Calculated properties

O8 Ta1 Ti3 (Immm, no. 71) | PBEsol (remark: doubtful) | density of states within about 0.4 eV of the Fermi energy: 0.363 states/eV per atom | spin polarization near E<sub>F</sub>: 23.23 %
Al4 C5 Zr2 (R-3m, no. 166), (0001) in-plane biaxial strain of -1.5% | TPSS | density of states within about 0.4 eV of the Fermi energy: 0.172 states/eV per atom
SnSi2CGe2 (P3m1) | r2SCAN (remark: doubtful) | density of states within about 0.4 eV of the Fermi energy: 0.092 states/eV per atom
O8 Ti3 V1 (Immm, no. 71), uniaxial strain ∥ [010]: +0.5% | PBE (remark: doubtful) | density of states within about 0.4 eV of the Fermi energy: 0.281 states/eV per atom | spin polarization near E<sub>F</sub>: 90.54 %
Al2 B4 N3 Sb3 (Amm2, no. 38) | LAK | density of states within about 0.4 eV of the Fermi energy: 0.179 states/eV per atom
Mo4GaSe8 (F-43m), +1.6% biaxial strain in the (001) plane | LDA (remark: doubtful) | density of states within about 0.4 eV of the Fermi energy: 0.387 states/eV per atom
Co8 Ge5 Si3 (R3, no. 146) | PBE | density of states within about 0.4 eV of the Fermi energy: 0.469 states/eV per atom
Al7 Co1 Ti4 (Imm2, no. 44), (001) in-plane biaxial strain of -4.5% | PBE | density of states within about 0.4 eV of the Fermi energy: 0.564 states/eV per atom | strain energy E<sub>s</sub>: 51.42 meV/atom | mean biaxial stress (tension positive): -13.11 GPa
C4 Hf2 Nb1 Ta1 (P2/m, no. 10) | SCAN | density of states within about 0.4 eV of the Fermi energy: 0.280 states/eV per atom
W2MoReS8 (P3m1), +1.2% uniaxial strain along [11-20] | GFN1-xTB (tight binding) | density of states within about 0.4 eV of the Fermi energy: 0.263 states/eV per atom
Mo3 Re1 S8 (Imm2, no. 44), (010) in-plane biaxial strain of +1.5% | PBEsol | density of states within about 0.4 eV of the Fermi energy: 0.258 states/eV per atom
Se1 Sn2 Te3 (R-3m, no. 166) | r2SCAN (remark: doubtful) | density of states within about 0.4 eV of the Fermi energy: 0.454 states/eV per atom
InBi (indium bismuthide) (P4/nmm, no. 129) | PBE+D3 | density of states within about 0.4 eV of the Fermi energy: 0.307 states/eV per atom
L12 NiPt<sub>3</sub>, -3.6% (110) biaxial strain, out-of-plane dimension fixed | PBE+rVV10L | density of states within about 0.4 eV of the Fermi energy: 1.371 states/eV per atom | largest atomic spin magnetic moment: 0.740 Bohr magnetons
C6 Nb2 Si3 Ta1 (P3m1, no. 156) | PBE | density of states within about 0.4 eV of the Fermi energy: 0.278 states/eV per atom
TiNbCo4 (R-3m), +0.75% shear strain between [1-100] and [0001] | r2SCAN | density of states within about 0.4 eV of the Fermi energy: 1.328 states/eV per atom | strain energy E<sub>s</sub>: 0.239 meV/atom | stress in shear: 0.836 GPa
Cu1 Li2 Mn3 O8 (R-3m, no. 166) | LDA (remark: doubtful) | density of states within about 0.4 eV of the Fermi energy: 0.306 states/eV per atom | spin polarization near E<sub>F</sub>: 2.51 %
Co7 Ge6 V4 (Im-3m, no. 229), cell parameters taken from Ti<sub>4</sub>Co<sub>7</sub>Ge<sub>6</sub> | r2SCAN | density of states within about 0.4 eV of the Fermi energy: 0.639 states/eV per atom | spin polarization near E<sub>F</sub>: 24.96 % | largest atomic spin magnetic moment: 1.445 Bohr magnetons
MgCuO2 (Pm) | PBE | density of states within about 0.4 eV of the Fermi energy: 0.632 states/eV per atom | spin polarization near E<sub>F</sub>: -41.09 % | largest atomic spin magnetic moment: 0.585 Bohr magnetons
Ta6NbC7 (R-3m), at 12 GPa | revTPSS | density of states within about 0.4 eV of the Fermi energy: 0.303 states/eV per atom
Mn2 Ti1 (P6<sub>3</sub>/mmc, no. 194), (0001) in-plane biaxial strain of -2.25% | LDA | density of states within about 0.4 eV of the Fermi energy: 1.272 states/eV per atom | strain energy E<sub>s</sub>: 13.51 meV/atom | mean biaxial stress (tension positive): -8.900 GPa
NiSb (nickel antimonide) (Cmcm, no. 63) | PBEsol | density of states within about 0.4 eV of the Fermi energy: 0.521 states/eV per atom
B5 Ga1 N3 Sb3 (P-6m2, no. 187) | rev-vdW-DF2 | density of states within about 0.4 eV of the Fermi energy: 0.223 states/eV per atom
C2 Nb1 Zr1 (P3m1, no. 156) | WC | density of states within about 0.4 eV of the Fermi energy: 0.312 states/eV per atom
HfZr4VN6 (Pm) | r2SCAN | density of states within about 0.4 eV of the Fermi energy: 0.400 states/eV per atom | largest atomic spin magnetic moment: 0.039 Bohr magnetons
Cu1 Mn1 Sb1 (I-4m2, no. 119), (001) in-plane biaxial strain of +2% | WC | density of states within about 0.4 eV of the Fermi energy: 0.374 states/eV per atom | largest atomic spin magnetic moment: 3.972 Bohr magnetons; vs observed: unstrained Cu1 Mn1 Sb1 (F-43m): ordered moment 3.8 μB (single crystal, for Mn, single-crystal neutron diffraction at low temperature)
YFe4Al8 (I4/mmm) | PBE | density of states within about 0.4 eV of the Fermi energy: 0.535 states/eV per atom | spin polarization near E<sub>F</sub>: -35.43 % | largest atomic spin magnetic moment: 1.606 Bohr magnetons
B2 MgSc | PBEsol | density of states within about 0.4 eV of the Fermi energy: 1.114 states/eV per atom
Mo1 N6 Nb2 Ti3 (P4/mmm, no. 123) | PBEsol | density of states within about 0.4 eV of the Fermi energy: 0.500 states/eV per atom
C1 Mo1 Pb1 Sn1 (P3m1, no. 156) | rev-vdW-DF2 | density of states within about 0.4 eV of the Fermi energy: 0.752 states/eV per atom
alpha-molybdenum digermanide, (001) in-plane biaxial strain of +1.5% | PBEsol | density of states within about 0.4 eV of the Fermi energy: 0.147 states/eV per atom | strain energy E<sub>s</sub>: 7.339 meV/atom | mean biaxial stress (tension positive): 5.068 GPa
Cu1 Ga1 S1 Te1 (Aem2, no. 39) | PBEsol | density of states within about 0.4 eV of the Fermi energy: 0.109 states/eV per atom